Computed values

[SevenNet-l3i5 (machine-learned potential)] Ti3Pt2PdZn2Al in Amm2: volume per atom = 15.4 Å³/atom
[PET-OMat-S+D3(BJ) (machine-learned potential)] SbNS₂Cl₆ in Immm: volume per atom = 25.4 Å³/atom [observed: volume 26.22 Å³/atom (diffraction)]
[PET-OMat-S (machine-learned potential)] zinc hafnium nitride (ZnHfN₂) in I4₁/amd: volume per atom = 11.6 Å³/atom
[LDA] alpha-quartz silicon(IV) oxide: volume per atom = 12.3 Å³/atom [observed: volume 12.58 Å³/atom (diffraction)]
[PBEsol] Cd₃Zn₂STe₄ in Cm, -1.2% isotropic strain within the (010) plane: volume per atom = 29.1 Å³/atom
[SCAN+rVV10] Ga3AlAs2Sb2 in Pmm2: volume per atom = 25.6 Å³/atom
[rev-vdW-DF2] gamma′-gallium monoselenide in R3̄m: volume per atom = 25.0 Å³/atom [observed: GaSe (P63/mmc): volume 24.13 Å³/atom (diffraction)]
[PBEsol] GaGeP in P3m1: volume per atom = 21.0 Å³/atom
[r²SCANh] scandium indium sulfide (ScInS₂) in P6₃/mmc, -1.5% isotropic strain within the (0001) plane: volume per atom = 22.0 Å³/atom
[PBEsol] CsO3Cl in R3m: volume per atom = 19.3 Å³/atom [observed: volume 19.67 Å³/atom (298 K, diffraction)]
[MACE-MPA-0 (machine-learned potential)] ordered Ge₀.₂₅Si₀.₇₅ in I4̄2d: volume per atom = 21.1 Å³/atom
[r²SCAN-L] Hf4GeC2P in P-6m2: volume per atom = 15.5 Å³/atom
[PBEsol] ordered Sn₀.₅Ge₀.₅ in P3̄m1: volume per atom = 28.7 Å³/atom
[PBEsol] Ta10VMo in C2/m: volume per atom = 17.1 Å³/atom
[r²SCAN+SOC] intermetallic Zr₄RuRh in P4/mmm: volume per atom = 19.1 Å³/atom
[PBEsol] yttrium telluride (Y₅Te) in P4/mmm: volume per atom = 29.4 Å³/atom
[r2SCAN] In2BiSbSe4 in P2/m: volume per atom = 27.9 Å³/atom
[BEEF-vdW] intermetallic SrHgSn in P6₃mc, +2% uniaxial strain parallel to [0001]: volume per atom = 31.4 Å³/atom
[r2SCAN] AlIn₃P₃Sb in Pm, +1.2% uniaxial strain parallel to [100]: volume per atom = 26.5 Å³/atom
[PBEsol] intermetallic Ni₇Hg in Fm3̄m: volume per atom = 11.5 Å³/atom
[AM05] dihafnium silicide in I4/mcm, +1% uniaxial strain parallel to [110]: volume per atom = 18.2 Å³/atom
[SOGGA11] wurtzite boron monophosphide, -3.6% uniaxial strain parallel to [0001]: volume per atom = 11.1 Å³/atom [observed: unstrained BP (F-43m): volume 11.77 Å³/atom (diffraction)]
[HISS] zinc silicide (Zn₄Si) in Im3̄m: volume per atom = 18.3 Å³/atom
[MS-PBEl] TaMoVCrC₂ in P4mm, +1% uniaxial strain parallel to [110]: volume per atom = 11.5 Å³/atom